Bi$_2$FeO$_6$Ru (R3, no. 146), +1% biaxial strain in the (0001) plane | DFT (r2SCAN) (remark: doubtful: the average over energy may be far from the value at the Fermi level itself, and can even change the other way) | density of states N(E) averaged over approximately E$_F$ ± 0.2 eV: 0.594 states/eV per atom
gadolinium stannate (Fd$\bar{3}$m, no. 227), -3% biaxial strain in the (001) plane | rigid-ion Morse (force field) | energy difference ΔE with respect to the unstrained lattice: 25.31 meV atom⁻¹ | average in-plane normal stress (+ tensile, − compressive): -10.57 GPa
CrGeTe$_3$, 2D form | PW91 | largest local spin magnetic moment μ$_{spin}$: 3.458 μ_B
orthorhombic platinum monogermanide | DFT (r2SCAN) | density of states N(E) averaged over approximately E$_F$ ± 0.2 eV: 0.234 states/eV per atom
Cd$_2$SSe (P$\bar{4}$m2, no. 115), +3% biaxial strain in the (001) plane | RPBE | energy difference ΔE with respect to the unstrained lattice: 6.576 meV atom⁻¹ | average in-plane normal stress (+ tensile, − compressive): 1.246 GPa
2H-CuScO2 (P63/mmc) | DFT (PBEsol) | θ$_D$^el: 455.1 K
ZrSiGe2S8 (Immm) | DFT (PBE) | computed band-gap energy: 0.00 eV
Au$_4$C$_3$ (R$\bar{3}$m, no. 166) | PBE+D3 | cell volume per atom: 14.6 Å3/atom
Al$_5$InN$_5$Sb (P3m1, no. 156), +1% biaxial strain in the (0001) plane | MACE-MPA-0 (machine-learned potential) | cell volume per atom: 13.8 Å3/atom
LaPb$_4$Pt$_4$Y (P4mm, no. 99) | DFT (PBE) | cell volume per atom: 25.4 Å3/atom
Hf3WO8 (Amm2) | DFT (PBE) | cell volume per atom: 11.0 Å3/atom
InGa6Sb7 (R3m), -2% uniaxial strain along [11-20] | WC | computed band-gap energy: 0.00 eV
willemite-II trisilicon tetranitride (I$\bar{4}$3d, no. 220), +2% biaxial strain in the (001) plane | HSE06@PBE | computed lowest direct bandgap: 5.530 eV [lab value: unstrained Si3N4 (Fd-3m): band gap 5.05 eV]
O$_8$TaW$_3$ (P2/m, no. 10) | DFT (r2SCAN) | density of states N(E) averaged over approximately E$_F$ ± 0.4 eV: 0.360 states/eV per atom
GaAl2B2As5 (Imm2), -3% uniaxial strain along [100] | DFT-LDA | cell volume per atom: 18.0 Å3/atom
1T-palladium ditelluride | r2SCAN+rVV10 | cell volume per atom: 24.6 Å3/atom [lab value: volume 23.90 Å³/atom (113 K, diffraction)]